First-principles data

| Crystal | Space group | Case | Functional | Remark | Result | expt. |
|---|---|---|---|---|---|---|
| MoTiCN | No. 123 | - | PW91 | - | DOS near E_F (about ±0.2 eV) 0.498 states/eV per atom; Fermi velocity averaged over the Fermi surface 6.241 10⁵ m/s | - |
| BiSbS3 | - | sheet | PBE+D3 | doubtful | EA 5.21 eV | - |
| wurtzite MgTe | - | at 4 GPa | MACE-MPA-0 (machine-learned potential) | - | volume per atom 31.5 Å3/atom | MgTe (P63mc) at ambient pressure: volume = 32.42 Å³/atom (diffraction) |
| Ga5AlP6 | No. 6 | - | GFN1-xTB (tight binding) | - | volume per atom 22.3 Å3/atom | - |
| ordered Ge0.5Si0.5S2 | No. 82 | - | PET-OMat-S (machine-learned potential) | - | stiffness matrix element C44 23.34 GPa; polycrystalline Poisson's ratio ν (Hill average) 0.206; longitudinal acoustic velocity (polycrystalline average) 4.098 km s⁻¹; transverse elastic wave velocity in the polycrystal 2.495 km s⁻¹; elastic Debye temperature θ_D 282.6 K | - |
| spinel CdY2Se4 | - | - | GLLB-SC | - | calculated E_g (direct) 1.672 eV | - |
| Cd3S2Se | No. 156 | - | r2SCAN | without LO-TO splitting | top zone-centre optical mode 291 cm⁻¹ | - |
| V2FeAu | P4/mmm | - | PBEsol | - | a 3.129 angstrom; c-axis lattice parameter 5.466 angstrom; mass density 11.01 g cm⁻³; average distance from each atom to its closest neighbor 2.442 angstrom | - |
| ordered Ca0.75Sr0.25 | No. 221 | - | r2SCAN | - | longitudinal acoustic velocity (polycrystalline average) 3.718 km s⁻¹; transverse elastic wave velocity in the polycrystal 1.999 km s⁻¹; elastic Debye temperature θ_D 184.8 K | - |
| AgAuSSe | No. 160 | - | LDA | - | E_form 0.11 eV/atom | - |
| Al2TaNbO8 | Cm | +2% biaxial strain in the (010) plane, other dimensions held | MACE-MPA-0 (machine-learned potential) | - | strain-induced change in total energy 11.21 meV/atom; avg. in-plane stress (+ = tension) 6.960 GPa | - |
| MnZnTi2O6 | No. 146 | +1.5% shear strain between [1-100] and [11-20] | PBE | - | net magnetic moment μ 0.50 μB per atom | - |